DFT results

Formula & Symmetry & Case & Method & Remark & Result & lab value \\
\hline
monoclinic Cd$_2$K$_2$OSe$_2$ & C2/m, #12 & biaxial ε$_∥$ = +3%, (010) plane & sX-LDA & - & calculated minimum direct band gap 1.839 eV; energy relative to the unstrained structure 7.501 meV per atom; average in-plane stress (tensile positive) 1.683 GPa & - \\
trigonal MgBaAsH & P3m1, #156 & - & HSE06 hybrid DFT & - & calculated band gap 2.5 eV & - \\
rhombohedral Sn$_3$ZrSe$_8$ & R-3m, #166 & - & r2SCAN+D3(BJ) & doubtful: the gap is so narrow that the bands may be crossed or inverted & calculated minimum direct band gap 0.169 eV & - \\
hexagonal AgNi$_6$Sb & P-6m2, #187 & - & DFT (PBEsol) & - & C$_{13}$ 135.2 GPa; C$_{33}$ 321.2 GPa; C$_{44}$ 55.01 GPa; max. atomic spin moment m$_s$ 0.163 μ_B; Poisson's ratio (Hill) 0.354; longitudinal sound velocity v$_l$ (polycrystalline) 5.238 km s⁻¹ & - \\
monoclinic MnLiO$_2$ & P2/c, #13 & - & DFT (PBEsol) & - & density 4.345 g/cc; mean NN distance 1.930 angstrom; cell parameter a 2.767 angstrom; b 5.683 angstrom; unit-cell parameter c 5.336 angstrom; β (conventional cell) 121.2 degrees & MnLiO2 (orthorhombic, Pmmn): density 4.2 g/cm³ \\
cubic SnCa$_6$Se$_2$S$_6$ & Fm-3m, #225 & - & rev-vdW-DF2 & - & lowest optical phonon frequency at Γ (imaginary shown as negative) 88.02 cm^-1 & - \\
hexagonal Ta$_3$CdB$_8$ & P6/mmm, #191 & - & DFT (PBEsol) & doubtful: the cell is unstable against strain in DFT & C$_{11}$ 537.0 GPa; C$_{12}$ 88.00 GPa; C$_{13}$ 80.01 GPa; C$_{33}$ 142.7 GPa; C$_{44}$ -18.54 GPa & - \\
rhombohedral Al$_2$GaBAs$_4$ & R3m, #160 & - & WC & - & CBM effective mass 0.11 m₀ & - \\
tetragonal CdCaK$_2$Sb$_2$ & P-4m2, #115 & - & HSE06 hybrid DFT & - & mean atomic volume 35 Å³/atom & - \\
tetragonal ordered Ba$_{0.5}$Sr$_{0.5}$MgSi$_{0.25}$Ge$_{0.75}$ & I4mm, #107 & - & HSE06 hybrid DFT & - & calculated band gap 0.0 eV & - \\
orthorhombic ordered Sn$_{0.4}$Si$_{0.6}$ & Imm2, #44 & under 1.5 GPa & PET-OMAD-S (machine-learned potential) & - & mean atomic volume 25 Å³/atom & - \\
B19 PtTi & - & shear strain of +2.25% between the [100] and [010] directions & HSE06 hybrid DFT & - & lowest optical phonon frequency at Γ (imaginary shown as negative) 74.82 cm^-1 & - \\
monoclinic Sc$_2$Se$_3$ & P2$_1$/m, #11 & - & r2SCAN meta-GGA & doubtful & CBM effective mass 0.81 m₀ & - \\
monoclinic ordered Cs$_2$SiAs$_{0.5}$P$_{1.5}$ & Cm, #8 & - & DFT (PBEsol) & - & static k value 11 & - \\
trigonal PtNiSb$_2$ & P-3m1, #164 & - & HSE06 hybrid DFT & - & calculated band gap 0.0 eV & - \\
VAu2 & Cmcm & - & DFT (PBEsol) & - & density of states within about 0.4 eV of the Fermi energy 0.945 states/eV per atom; max. atomic spin moment m$_s$ 1.876 μ_B & - \\
Rb2Zn2AsSb & P-6m2 & - & PET-OMat-S (machine-learned potential) & without LO-TO splitting & highest phonon wavenumber at q = 0 (without LO–TO splitting) 218 cm^-1 & - \\
rhombohedral Ba$_4$N$_2$FI & R-3m, #166 & - & HSE06 hybrid DFT & - & Debye temperature (elastic) 211.6 K & - \\
orthorhombic Mg$_5$CaGe$_2$O$_2$ & Imm2, #44 & - & MACE-MPA-0 (machine-learned potential) & - & mean atomic volume 17 Å³/atom & - \\
CoNi2Cu & P4/mmm & - & PBEsol+SOC & - & density of states within about 0.2 eV of the Fermi energy 0.850 states/eV per atom; max. atomic spin moment m$_s$ 1.687 μ_B; largest orbital moment magnitude on any atom 0.077 μ_B & - \\
double perovskite YBa$_2$SbO$_6$ & - & - & HSE06 hybrid DFT & - & E$_{form}$ -2.8 eV per atom & - \\
monoclinic TaLi$_3$O$_4$ & C2/m, #12 & biaxial ε$_∥$ = +1%, (001) plane & r2SCAN meta-GGA & - & calculated band gap 3.3 eV & unstrained TaLi3O4 (alloy, Fm-3m): band gap 4.65 eV \\
rhombohedral AcCsSeTe & R3m, #160 & under uniaxial strain of -0.8% in the [0001] direction & r2SCAN+D3(BJ)-ATM & - & energy relative to the unstrained structure 0.297 meV per atom; stress along the uniaxial loading direction (positive for tension) -0.281 GPa & - \\
cubic ordered Sr$_{0.25}$Ca$_{0.75}$O & Pm-3m, #221 & biaxial ε$_∥$ = +2%, (001) plane & DFT (PBEsol) & without LO-TO splitting & highest phonon wavenumber at q = 0 (without LO–TO splitting) 414 cm^-1 & - \\